1. WTiMo₂C₄ [Pmm2]: HSE06 calculated band-gap energy 0.0 eV
2. L12 FePd₃, biaxially strained by +4.5% in the (110) plane, cell otherwise fixed: HSE06 calculated band-gap energy 0.0 eV [experimental value: unstrained FePd3 (Pm-3m): band gap = 0 eV (a metal, no gap)]
3. 2H-InAs, -0.8% [0001] uniaxial strain: GW (G0W0@HSE06) calculated band-gap energy 0.6 eV [experimental value: InAs (wurtzite, P63mc): band gap = 0.48 eV (nanostructure, 10 K, polarized photocurrent spectroscopy)]
4. Sr2PdPtP2 [Pc]: rev-vdW-DF2 calculated band-gap energy 0.0 eV
5. Ga₂AlAs₃ [I4̄m2], (001)-plane biaxial strain: +2%: DD-RSH-CAM calculated band-gap energy 1.3 eV
6. VMoSi₄ [C2/m]: HSE12 calculated band-gap energy 0.0 eV
7. Ir₂Rh [Immm]: r2SCAN+SOC calculated band-gap energy 0.0 eV
8. Zr₂PtAl₃ [Cmmm]: HSE06 calculated band-gap energy 0.0 eV
9. Mg₄Te₃Se [P4̄3m]: PBEsol calculated band-gap energy 2.0 eV
10. TlTeH [P-1], +1.6% biaxial strain in the (100) plane, other dimensions held: rVV10 calculated band-gap energy 0.0 eV
11. BaMgTe₂ [Cmcm]: DD-RSH-CAM calculated band-gap energy 2.4 eV
12. Zr₃Ag₂PdAl₃ [P6̄2m]: HSE06 calculated band-gap energy 0.0 eV
13. BaPdNiSi [R3m]: LDA (VWN) calculated band-gap energy 0.0 eV
14. Bi₅SbWO₁₂ [P1], (010)-plane biaxial strain: +1.5%: TPSS calculated band-gap energy 2.3 eV
15. F [R3̄m], at a pressure of 1 GPa: LC-ωPBE (remark: doubtful: the result may owe much to the strain of another method's geometry) calculated band-gap energy 11.9 eV
16. ZrTaSi [I4/mmm], strained +1.5% in shear between [001] and [100]: SG4 calculated band-gap energy 0.0 eV
17. In₃Al₂PSb₄ [R3m]: HSE06 calculated band-gap energy 0.3 eV
18. Co₂Si [P6̄2m], lattice parameters set to Pd₂Si values: r2SCAN calculated band-gap energy 0.0 eV [experimental value: unstrained Co2Si (Pnma): band gap = 0 eV (metallic, no gap)]
19. zinc-blende CdSe [F-43m], -0.8% uniaxial strain along [111]: DD-r2SCANH calculated band-gap energy 1.5 eV [experimental value: unstrained CdSe (sphalerite, F-43m): band gap = 1.7 eV (300 K, direct)]
20. Pd₆InSb [P6̄m2]: M06-SX calculated band-gap energy 0.0 eV
21. Li₃PSe₄ [P4̄3m]: MVS calculated band-gap energy 2.8 eV
22. YAgSSe [Cmm2], +2.25% strain along [010], no Poisson relaxation: PBEsol calculated band-gap energy 0.9 eV
23. La₂NiGe₃ [Pmm2]: r2SCAN+rVV10 calculated band-gap energy 0.0 eV [experimental value: La2NiGe3 (AlB2-derived hexagonal): band gap = 0 eV (a metal, no gap)]
24. AlRhF₆ [R3̄], +3% strain along [11̄00], no Poisson relaxation: B3PW91 calculated band-gap energy 4.4 eV
25. Pb₂CdTeO₆ [Fm3̄m]: HSE06 calculated band-gap energy 3.5 eV
26. RbKSe₅ [Cm]: HSE06 calculated band-gap energy 1.4 eV
27. In4Al4SbAs7 [R3m]: PBEsol calculated band-gap energy 0.0 eV
28. MoNiSn [P6₃/mmc], lattice parameters set to NbNiSn values: HSE06 calculated band-gap energy 0.0 eV
29. Ag₂SnGeTe₄ [Fmm2]: PBEsol+D3(BJ) calculated band-gap energy 0.0 eV
30. Au4CuSi [Cmmm]: SCAN calculated band-gap energy 0.0 eV
31. Mg2CuAu4 [I4/mmm]: HSE06 calculated band-gap energy 0.0 eV
32. Rb₂LaBiTe₃S [Pm]: HSE06 calculated band-gap energy 2.3 eV